{"compound": "ZrTa3Ga2", "space_group": "No. 42", "method": "DFT (r2SCAN)", "volume per atom [Å^3/atom]": 18}
{"compound": "stibnite (Sb2S3)", "system": "-0.75% (100) biaxial strain", "expt.": "unstrained Sb2S3 (Pnma): volume = 24.25 Å³/atom (diffraction)", "method": "r²SCAN+D3(BJ)", "volume per atom [Å^3/atom]": 24}
{"compound": "Zr3S2Se2Te2", "space_group": "P-3m1", "system": "+1% biaxial strain in the (0001) plane", "method": "r²SCAN+D3(BJ)", "volume per atom [Å^3/atom]": 27}
{"compound": "CoRh2Se4", "space_group": "No. 12", "method": "DFT (r2SCAN)", "volume per atom [Å^3/atom]": 19}
{"compound": "ordered Sc0.75Al0.25N", "space_group": "No. 65", "method": "PET-OMAD-S (machine-learned potential)", "volume per atom [Å^3/atom]": 10}
{"compound": "MoFe3Te4", "space_group": "No. 215", "method": "MACE-MPA-0 (machine-learned potential)", "volume per atom [Å^3/atom]": 25}
{"compound": "2H-InAs", "expt.": "InAs (F-43m): volume = 27.79 Å³/atom (diffraction)", "method": "PET-OMat-S+D3(BJ) (machine-learned potential)", "volume per atom [Å^3/atom]": 29}
{"compound": "Ti2TaSi3", "space_group": "No. 65", "method": "DFT (r2SCAN)", "volume per atom [Å^3/atom]": 15}
{"compound": "CoPdSi", "space_group": "No. 194", "method": "SevenNet-l3i5 (machine-learned potential)", "volume per atom [Å^3/atom]": 12}
{"compound": "CdPb4Te5", "space_group": "No. 139", "method": "hybrid DFT (HSE06)", "volume per atom [Å^3/atom]": 33}
{"compound": "PtNi2Ge4", "space_group": "R-3m", "system": "+1.2% biaxial strain in the (0001) plane", "method": "hybrid DFT (HSE06)", "volume per atom [Å^3/atom]": 15}
{"compound": "Rh2Pd2SbAs", "space_group": "No. 99", "system": "+1% uniaxial deformation along [110]", "method": "DFT (r2SCAN)", "volume per atom [Å^3/atom]": 17}